crystal	symmetry	case	measured	functional	bulk modulus B0 [GPa]
V₃Mg₂S₅	C2/c, monoclinic	-	-	DFT (r2SCAN)	90
ε-cobalt monosilicide	-	-	bulk modulus 207 GPa	DFT (r2SCAN)	246
CuPt₂Fe	I4/mmm, tetragonal	-	-	DFT (r2SCAN)	221
Co₃Fe₃N₂	P321, trigonal	-	-	DFT (r2SCAN)	196
Ga₂MnCl₈	Pc, monoclinic	-	-	r2SCAN+U+rVV10	15
Th₄CdTe₃	Im3̄m, cubic	-	-	r2SCAN+rVV10	84
IrMn₃Si	P2₁3, cubic	-	-	DFT (r2SCAN)	147
Ni₉CoLa₂	Immm, orthorhombic	-	-	DFT (r2SCAN)	144
Ca3LaFe4Si4	P4mm	-	-	DFT (r2SCAN)	62
KMn₄Fe₂O₁₂H	C2/m, monoclinic	-	-	r2SCAN+U	117
Fe₂AgOF₅	Pmma, orthorhombic	-	-	r2SCAN+U	81
Y7NiB13	P-6	-	-	DFT (r2SCAN)	155
Ir₃NiCa₄O₁₄	R3̄m, rhombohedral	-	-	DFT (r2SCAN)	157
CdCaO₂	R3̄m, rhombohedral	-	-	r2SCAN+rVV10	135
PtScSi	Pnma, orthorhombic	-	-	DFT (r2SCAN)	161
Nb₁₂B₂N₅	Cm, monoclinic	spin-paired calculation	-	DFT (r2SCAN)	263
CoYSi₂	Immm, orthorhombic	-	-	DFT (r2SCAN)	130
BiMnO2F	Cc	-	-	r2SCAN+rVV10	68
KNiCoTe2	I-4m2	-	-	r2SCAN+rVV10	36
BeCu₃Te₄	I4̄2m, tetragonal	-	-	r2SCAN+rVV10	64
CoSbO₄	P2/c, monoclinic	-	-	r2SCAN+U	226
Cu₂Pd₃Ni	P3̄m1, trigonal	-	-	DFT (PBEsol)	193
MAB phase manganese aluminium boride	-	-	-	DFT (r2SCAN)	137
Zr₄Y₂O₁₁	Cc, monoclinic	-	-	DFT (r2SCAN)	208
Nb₂Li₇O₉	P1̄, triclinic	-	-	DFT (r2SCAN)	96
CrYS₃	Pnma, orthorhombic	-	-	r2SCAN+rVV10	94
TiAcO₃	Pnma, orthorhombic	-	-	r2SCAN+U	162
Fe₃Mg₈Cu₉Sb₄O₂₇	P321, trigonal	-	-	r2SCAN+U	142
MnTa₂Ti	F4̄3m, cubic	-	-	DFT (r2SCAN)	135
Ba3Sc2Cr2P2O5	I4/mmm	-	-	DFT (r2SCAN)	89
Mo₃TiB₈	P2₁/m, monoclinic	-	-	DFT (r2SCAN)	301
In₄RhCo₃	Im3̄m, cubic	-	-	DFT (r2SCAN)	119